DFT-PBEsol run on (110) TaRu2Fe surface [Fm-3m], 6.5 Å film finished: surface energy = 2.77 J/m²
DFT-HSE06 run on ilmenite-type LiNbO3 [R-3], P substituting for O, 1 in 24 finished: ΔE_sub = 6.39 eV
DFT-PBEsol run on Au9Cu8Ag [Cm], far pair finished: average DOS within approximately ±0.4 eV of the Fermi level = 0.311 states/eV per atom
EV93 run on BaPd8P2 [C2/m], neutral vacancy on the phosphorus sublattice, 33-atom cell finished: average DOS within approximately ±0.4 eV of the Fermi level = 0.523 states/eV per atom
DFT-HSE06 run on (001) TiTa6W5 surface [Immm], 20.5 Å film (remark: doubtful: it includes the strain energy of another functional's geometry) finished: surface energy = 3.11 J/m²
DFT (LDA) run on In2Au2Sn [P-3m1] (remark: doubtful: it includes the strain energy of another functional's geometry) finished: formation energy per atom = -0.14 eV atom⁻¹
DFT-PBEsol run on (001) ZrCo4Ge6 surface [I-42m], 12.8 Å film finished: calculated energy band gap = 0.00 eV
HISS run on Co [P6/mmm] finished: calculated energy band gap = 0.00 eV [experimental value: Co (P63/mmc): band gap = 0 eV (a metal, no gap)]
DFT-HSE06 run on Fe11Si5 [Pm-3m], nickel-on-iron substitution (next to 3 Fe and 5 Si), 1 in 22 finished: average DOS within approximately ±0.4 eV of the Fermi level = 0.372 states/eV per atom, electron spin polarization in an energy window around EF = -32.22 %, total spin moment per cell = 47.95 Bohr magnetons, maximum atom-resolved spin moment = 2.966 Bohr magnetons
DFT-r2SCAN run on FeIr2Ni8 [C2/m] (remark: doubtful) finished: bulk elastic modulus = 235 GPa
DFT-r2SCAN run on Ta3Ru4Cu [Pmmm], neutral boron interstitial, 32-atom cell, from the pure elements finished: E_f = 0.71 eV
r2SCAN+rVV10 run on (100) Ta3Nb2Fe surface [Cmmm], 9.0 Å film finished: calculated energy band gap = 0.00 eV
DFT-PBEsol run on (11-20) RbGdO2 surface [R-3m], 7.0 Å film finished: calculated energy band gap = 1.85 eV
DFT-r2SCAN run on (110) YHfCu4 surface [P4/mmm], 9.4 Å film finished: surface energy = 1.30 J/m²
revTPSS run on BaPtSnGe2 [I4mm], neutral O interstitial, 25-atom cell, from the pure elements (remark: doubtful: it includes the strain energy of another functional's geometry) finished: E_f = -2.20 eV
DFT-PBEsol run on Hf2ZrNi4Si4 [C2/m], neutral vacancy on the nickel sublattice, 33-atom cell finished: average DOS within approximately ±0.4 eV of the Fermi level = 0.400 states/eV per atom
MS0 run on (100) CaCuAl surface [I4/mmm], 8.6 Å film (remark: doubtful: it includes the strain energy of another functional's geometry) finished: surface energy = 0.96 J/m²
DFT-r2SCAN run on FeGeOSe [Pca2_1], isolated sheet, 1 layer (remark: not the ground state) finished: net magnetic moment μ = 1.00 μB/atom
DFT-HSE06 run on (010) SrZnSn2 surface [P2_1/m], 6.8 Å film finished: average DOS within approximately ±0.2 eV of the Fermi level = 0.479 states/eV per atom
PET-OMat-S (machine-learned potential) run on HfSe3 [P2_1/m], boron-on-selenium substitution (site 3 of 3), 1 in 24 (remark: doubtful: it includes the strain energy of another functional's geometry) finished: ΔE_sub = 4.08 eV
DFT-PBEsol run on Cu8O7 [I-4m2], neutral vacancy on the copper sublattice (3-fold site), 30-atom cell, Cu-rich (remark: doubtful: it relaxed to a cell whose proportions differ from the given one's by over 8%) finished: E_f = 0.90 eV
DFT-HSE06 run on Cd2GeAs4 [Pnma], indium-on-cadmium substitution, 1 in 8 finished: calculated widest band gap in the vicinity of the Fermi level = 0.588 eV, calculated energy gap between occupied and unoccupied states = 0.000 eV
DFT-PBEsol run on ZrIr2Si, thin (001)-oriented layer, about 10 Å thick (on the ordered crystal's own axes) finished: lattice parameter a = 3.720 Å, lattice parameter b = 9.560 Å, average distance from each atom to its closest neighbor = 2.431 Å, vertical distance between the top and bottom atoms = 9.462 Å
DFT (LDA) run on MnIr3Al2 [P-3m1] finished: average DOS within approximately ±0.2 eV of the Fermi level = 0.358 states/eV per atom, electron spin polarization in an energy window around EF = 92.77 %, maximum atom-resolved spin moment = 3.273 Bohr magnetons